First-principles data

Calculations on anti-NiAs-type niobium nitride (+1% equibiaxial strain in (0001)) with r2SCAN yield an average volume per atom of 11 Å³/atom. In experiments on unstrained NbN (P63/mmc), the volume is 10.55 Å³/atom (diffraction).
With PBEsol, we obtain for C1 Si1 W2 [P-6m2] an average volume per atom of 12 Å³/atom.
Calculations on potassium iodide [Fm-3m] with PBE yield an average volume per atom of 46 Å³/atom. As measured, it has a volume of 43.78 Å³/atom (diffraction).
With PBEsol, we obtain for Li [Im-3m] (at 1 GPa) an average volume per atom of 19 Å³/atom. As measured, Li (Im-3m) at ambient pressure has a volume of 21.61 Å³/atom (293 K, diffraction).
Calculations on YRu2P2 [I4/mmm] with r2SCAN yield an average volume per atom of 16 Å³/atom.
Calculations on rock-salt niobium carbide [Fm-3m] (+2% equibiaxial strain in (001)) with MACE-MPA-0 (machine-learned potential) yield an average volume per atom of 12 Å³/atom. As measured, unstrained NbC (Fm-3m) has a volume of 11.16 Å³/atom (diffraction).
Calculations on Ag2 Na1 [Fd-3m] with MACE-MPA-0 (machine-learned potential) yield an average volume per atom of 22 Å³/atom. In experiments on it, the volume is 20.72 Å³/atom (diffraction).
Calculations on zinc-blende gallium phosphide with PBE yield an average volume per atom of 21 Å³/atom. When it is measured, the volume is 20.24 Å³/atom (diffraction).
Calculations on rock-salt calcium sulfide [Fm-3m] (-0.8% equibiaxial strain in (111)) with PBE+D3 yield an average volume per atom of 23 Å³/atom. In the lab, unstrained CaS (Fm-3m) shows a volume of 23.03 Å³/atom (diffraction).
With PBEsol, we obtain for C2 Nb1 Ta1 [P-6m2] an average volume per atom of 11 Å³/atom.
With PET-OMAD-S (machine-learned potential), we obtain for C3 Nb2 Ti1 [Immm] an average volume per atom of 11 Å³/atom.
Calculations on Al3PAsSb [Imm2] with PBEsol yield an average volume per atom of 24 Å³/atom.